Computed values

According to DFT (r2SCAN), Cd [Fm-3m] has a volume of 21.7 Å³ per atom. Experimentally, Cd (P63/mmc) has a volume of 21.59 Å³/atom (diffraction).

According to DFT-PBE, VO2(B) [C2/m] (+0.8% biaxial strain in the (001) plane) has a density of states within about 0.4 eV of the Fermi level of 0.421 states/eV per atom, a spin polarisation near the Fermi level of 93.11 %, a largest spin moment on one atom of 0.871 μB, an energy relative to the unstrained cell of 1.473 meV/atom and a mean in-plane stress, positive in tension of 2.459 GPa.

According to PET-OMat-S (machine-learned potential), rhombohedral La$_{2}$PbHfO$_{6}$ [R$\bar{3}$, No. 148] has a volume of 16.6 Å³ per atom.

According to DFT-PBEsol, rhombohedral Li$_{2}$BiSbO$_{6}$ [R3, No. 146] has a hole mass (harmonic mean over directions) of 2.044 m_e.

According to DFT-PBEsol, orthorhombic RuNi$_{3}$Si$_{8}$ [Cmmm, No. 65] (-0.5% isotropic strain within the (001) plane) has a lattice constant a of 7.700 Å, a lattice constant b of 10.81 Å, a lattice constant c of 3.860 Å, a density of 5.188 g/cm³, a mean distance to the nearest neighbour of 2.340 Å and a shortest distance from Ru to its first shell of neighbours of 2.384 Å.

At the PET-OMat-S (machine-learned potential) level, tetragonal Cd$_{2}$ZnSe$_{3}$ [I$\bar{4}$m2, No. 119] (+3% biaxial strain in (001), no Poisson relaxation) shows an energy relative to the unstrained cell of 14.65 meV/atom and a mean in-plane stress, positive in tension of 2.644 GPa.

At the MACE-MPA-0 (machine-learned potential) level, monoclinic PdAuSn$_{6}$Bi$_{2}$ [C2, No. 5] shows a shear modulus (Hill average) of 9.63 GPa, a Young's modulus (Hill average) of 27.08 GPa, a Poisson's ratio (Hill average) of 0.407, a longitudinal speed of sound in a polycrystal of 2.615 km/s, a transverse speed of sound in a polycrystal of 1.037 km/s and an elastic Debye temperature of 117.2 K.

According to EAM (force field), tetra-auricupride (AuCu) (remark: without LO-TO splitting) has a highest zone-center phonon frequency of 214 cm⁻¹.

At the GW (G0W0@PBE) level, cubic SrCd$_{3}$F$_{8}$ [Pm$\bar{3}$m, No. 221] shows a calculated smallest direct gap of 6.186 eV.

At the DFT-PBE level, tetragonal HfZrO$_{4}$ [P$\bar{4}$m2, No. 115] (-1.6% isotropic strain within the (110) plane) shows a volume of 11.1 Å³ per atom.

According to DFT-PBEsol, rhombohedral LaYAl$_{2}$O$_{6}$ [R32, No. 155] (+3.6% uniaxial deformation along [11$\bar{2}$0], cell otherwise fixed) has a uniaxial stress, positive in tension of 11.41 GPa.

At the SevenNet-0 (machine-learned potential) level, tetragonal MoCo$_{2}$Al [P4/mmm, No. 123] shows a lowest optical phonon at the zone centre (negative if imaginary) of 64.01 cm⁻¹.

At the DFT-PBEsol level, Ga2SbAs [P3m1] (P3m1 order with 25% unlike pairs) shows a calculated band gap of 0.00 eV. In experiments on GaAs0.5Sb0.5 (alloy, F-43m), the band gap is 0.81 eV.

According to PBE+rVV10L, TaFeGe [P-62m] has a net magnetic moment of 0.05 μB per atom.

At the DFT-PBE level, orthorhombic SrSnO$_{3}$ [Imma, No. 74] (+1.5% isotropic strain within the (001) plane) shows a lattice constant a of 5.865 Å, a lattice constant b of 8.260 Å, a lattice constant c of 5.765 Å, a density of 6.049 g/cm³, a mean distance to the nearest neighbour of 2.177 Å and a shortest distance from Sn to its first shell of neighbours of 2.087 Å. When unstrained SrSnO3 (orthorhombic, Pnma) is measured, the density is 6.56 g/cm³ (powder, X-ray density).

According to SevenNet-l3i5 (machine-learned potential), D023 ZrAl$_{3}$ [I4/mmm, No. 139] (-1% isotropic strain within the (001) plane) has an energy relative to the unstrained cell of 1.717 meV/atom and a mean in-plane stress, positive in tension of -1.627 GPa.

At the DFT-PBE level, ZrAlN2 [P-3m1] shows a density of states within about 0.2 eV of the Fermi level of 0.248 states/eV per atom.

According to GFN1-xTB (tight binding), trigonal MoWS$_{4}$ [P$\bar{3}$m1, No. 164] (remark: doubtful: it relaxed to a cell whose proportions differ from the given one's by over 8%) has a calculated smallest direct gap of 0.987 eV. As measured, Mo0.5W0.5S2 (alloy, P63/mmc) has a smallest direct gap of 1.86 eV (300 K, A exciton transition energy, exciton binding not added).

At the RPBE+D3 level, simple cubic Bi shows a calculated band gap of 0.00 eV. As measured, Bi (phase not stated) has a band gap of 0.8 eV (monolayer, planar honeycomb bonded to SiC(0001), topologically nontrivial gap).

At the DFT-PBE level, LiPN2 [I-42d] (-1.5% biaxial strain in the (001) plane) shows a strain normal to the (001) plane of 1.651 %.

At the DFT-PBE level, orthorhombic Cs$_{2}$Pb$_{2}$Cl$_{3}$I$_{3}$ [Pmm2, No. 25] shows a mean electron effective mass of 0.27 electron masses.

According to DFT-PBEsol, hexagonal Tl$_{3}$Ge [P6$_{3}$/mmc, No. 194] (using the Tl$_{3}$Pb cell parameters) (remark: doubtful) has a density of states within about 0.2 eV of the Fermi level of 0.576 states/eV per atom.

At the DFT-PBEsol level, rhombohedral CeC$_{3}$O$_{6}$H$_{3}$ [R3m, No. 160] (+1% isotropic strain within the (0001) plane) shows a volume of 10.3 Å³ per atom. In the lab, unstrained CeC3O6H3 (R3m) shows a volume of 10.49 Å³/atom (296 K, diffraction).

At the DFT-PBEsol level, GaSc3O6 [R3] shows a mean electron effective mass of 1.76 electron masses.